Simulation summary

crystal	space group	system	functional	remark	result	experiment
IrMo2O6	P-3m1, trigonal	-	PBEsol	not the ground state	volume 9.8 Å³ per atom	-
CTe2	Cmce, orthorhombic	at 0.5 GPa	r2SCAN+D4	-	theoretical smallest direct gap 0.847 eV	-
GeCl4	I-42m, tetragonal	at 6 GPa	rVV10	-	volume 21.7 Å³ per atom	GeCl4 (P21/c) at ambient pressure: volume = 29.76 Å³/atom (193 K, diffraction)
ordered Al0.8In0.2P0.4Sb0.6	Imm2, orthorhombic	+1.5% strain applied along the [001] axis	r2SCAN	-	volume 26.7 Å³ per atom	-